First-principles data

compound & symmetry & case & observed & theory & remark & result \\
\hline
BaPbZr2O6 & Pmm2 & -0.5% uniaxial strain along [001] & - & PET-OMat-S (machine-learned potential) & - & mean atomic volume 15.0 A^3/atom \\
beta-ThNi$_{2}$P$_{2}$ & - & (100)-plane biaxial strain: +2.25% & - & r2SCAN+rVV10 & - & D(E) averaged from about 0.2 eV below to about 0.2 eV above E$_{F}$ 0.415 states/eV per atom \\
chalcopyrite zinc silicon arsenide & I$\bar{4}$2d & (100)-plane biaxial strain: -2% & - & DFT (PBE) & - & electron effective mass 0.35 mₑ \\
Pb$_{2}$SnTiO$_{6}$ & P4/mmm & - & - & r2SCAN meta-GGA & doubtful & electron effective mass 0.77 mₑ \\
Ag$_{6}$ZnSn & Pmm2 & (100)-plane biaxial strain: -2.4% & - & DFT (PBEsol) & doubtful & energy relative to the unstrained structure 11.92 meV per atom \\
ScVSiGe & Pmc2$_{1}$ & (100)-plane biaxial strain: -2.4% & - & DFT (PBEsol) & - & unit cell dimension a 3.774 angstrom; unit-cell parameter b 4.945 angstrom; unit-cell parameter c 6.507 angstrom; density 5.376 g cm⁻³; avg. NN distance r$_{NN}$ 2.505 angstrom; minimum first-shell coordination distance d$_{min}$ of Sc 2.541 angstrom \\
ordered Sn$_{0.25}$Si$_{0.75}$ & P3m1 & - & - & PBE0 & - & calculated VBM–CBM gap 1.23 eV \\
MgZnIn$_{4}$O$_{8}$ & F$\bar{4}$3m & - & - & SevenNet-l3i5 (machine-learned potential) & without LO-TO splitting & highest phonon wavenumber at q = 0 (without LO–TO splitting) 559 cm⁻¹ \\
CuPt-type In$_{0.5}$Ga$_{0.5}$As & - & - & - & MACE-MPA-0 (machine-learned potential) & - & enthalpy of formation -0.27 eV atom⁻¹ \\
Lu$_{3}$Ni$_{6}$Si$_{2}$ & Im$\bar{3}$m & - & - & DFT (PBE) & - & enthalpy of formation -0.70 eV atom⁻¹ \\
Sn$_{2}$CO$_{2}$ & - & freestanding sheet, +3% in-plane biaxial strain & - & DFT (PBEsol) & - & calculated lowest direct bandgap 0.892 eV \\
ordered Si$_{0.5}$Ge$_{0.5}$ & P3m1 & -1.5% uniaxial deformation along [1$\bar{1}$00] & Si0.5Ge0.5 (diamond-type random alloy, Fd-3m): highest zone-centre phonon = 490 cm⁻¹ (film, 300 K, Raman scattering) & GFN1-xTB (tight binding) & without LO-TO splitting & highest phonon wavenumber at q = 0 (without LO–TO splitting) 388 cm⁻¹ \\
B27-titanium monoboride & - & (001)-plane biaxial strain: +1% & - & MS2 & - & D(E) averaged from about 0.2 eV below to about 0.2 eV above E$_{F}$ 0.452 states/eV per atom \\
LaNi$_{2}$Ge$_{2}$ & I4/mmm & -1% uniaxial deformation along [001] & - & DFT (PBE) & - & D(E) averaged from about 0.2 eV below to about 0.2 eV above E$_{F}$ 0.768 states/eV per atom \\
MnFeNi & Imm2 & +2.4% biaxial strain in (001), no Poisson relaxation & - & DFT (PBEsol) & doubtful & ⟨v$_{F}$⟩ 2.108 10⁵ m/s; energy relative to the unstrained structure 24.00 meV per atom; average in-plane stress (σ$_{xx}$ + σ$_{yy}$)/2 (tensile > 0) 14.92 GPa \\
TlGaBi$_{2}$ & P4/mmm & - & - & WC & - & D(E) averaged from about 0.2 eV below to about 0.2 eV above E$_{F}$ 0.480 states/eV per atom \\
NbReSe8W2 & Pmm2, no. 25 & - & - & DFT-LDA & doubtful: it includes the strain energy of another functional's geometry & enthalpy of formation -0.65 eV atom⁻¹ \\
ordered AlP$_{0.25}$As$_{0.75}$ & Pmm2 & - & - & GFN1-xTB (tight binding) & - & mean atomic volume 21.5 A^3/atom \\
cubic BaPbO3 & Pm-3m & - & - & DFT-LDA & doubtful: it includes the strain energy of another functional's geometry & enthalpy of formation -2.04 eV atom⁻¹ \\
PbGe5C2 & P3m1 & - & - & GFN1-xTB (tight binding) & - & lowest zone-center optical phonon frequency (negative if imaginary) -492.5 cm⁻¹ \\
Ba$_{2}$ZnN$_{2}$ & I4/mmm & - & - & DFT (PBEsol) & doubtful & electron effective mass 0.93 mₑ \\
Cs$_{2}$TlBiBr$_{6}$ & Fm$\bar{3}$m & (001)-plane biaxial strain: -0.8% & - & DFT (PBE) & - & electron effective mass 0.24 mₑ \\
TaMo$_{3}$Se$_{8}$ & Imm2 & (010)-plane biaxial strain: -0.5% & - & PBE+D3(BJ) & - & unit cell dimension a 3.302 angstrom; unit-cell parameter b 25.26 angstrom; unit-cell parameter c 5.723 angstrom; density 7.658 g cm⁻³; avg. NN distance r$_{NN}$ 2.537 angstrom; minimum first-shell coordination distance d$_{min}$ of Ta 2.563 angstrom \\
KMnF3 & P4/mmm & - & KMnF3 (Pm-3m): volume = 14.70 Å³/atom (298 K, diffraction) & MACE-MPA-0 (machine-learned potential) & - & mean atomic volume 15.6 A^3/atom \\
ZnNiPCl & I$\bar{4}$m2 & pressurized to 3 GPa & - & DFT (PBE) & - & mean atomic volume 16.5 A^3/atom \\
BaSrZrSnO6 & F-43m & +1.6% biaxial strain in the (001) plane, other dimensions held & - & mBJ & - & calculated lowest direct bandgap 5.010 eV \\
Cu2PbPAs & P4mm & - & - & SCAN & - & D(E) averaged from about 0.2 eV below to about 0.2 eV above E$_{F}$ 0.351 states/eV per atom \\
Ta2CSi & R-3m & - & - & revPBE & - & calculated VBM–CBM gap 0.00 eV \\
Pt & Fm-3m & - & shear modulus = 64.2 GPa (pure, drawn), Young's modulus = 170 GPa (fcc), C11 = 347 GPa (fcc), C12 = 251 GPa (fcc) & DFT (PBE) & - & D(E) averaged from about 0.2 eV below to about 0.2 eV above E$_{F}$ 1.888 states/eV per atom; ⟨v$_{F}$⟩ 4.041 10⁵ m/s; Voigt–Reuss–Hill shear modulus 55.81 GPa; Hill-averaged Young's modulus 155.8 GPa; elastic stiffness constant C$_{11}$ 307.9 GPa; elastic stiffness constant C$_{12}$ 220.2 GPa \\
zinc-blende ZnS & F-43m & - & volume = 19.84 Å³/atom (diffraction) & PBE+D3(BJ) & - & mean atomic volume 19.8 A^3/atom \\
iron monoantimonide (FeSb) & Cmcm & (001)-plane biaxial strain: -0.5% & unstrained FeSb (hexagonal, P63/mmc): density = 8.05 g/cm³ (X-ray diffraction) & DFT (PBEsol) & - & unit cell dimension a 3.946 angstrom; unit-cell parameter b 6.778 angstrom; unit-cell parameter c 4.996 angstrom; density 8.830 g cm⁻³; avg. NN distance r$_{NN}$ 2.543 angstrom; minimum first-shell coordination distance d$_{min}$ of Fe 2.498 angstrom \\
GST124 (GeSb$_{2}$Te$_{4}$) & - & freestanding sheet, -1% in-plane biaxial strain & - & DFT (PBE) & - & energy relative to the unstrained structure 1.847 meV per atom; average in-plane stress (tensile positive) -1.158 N/m \\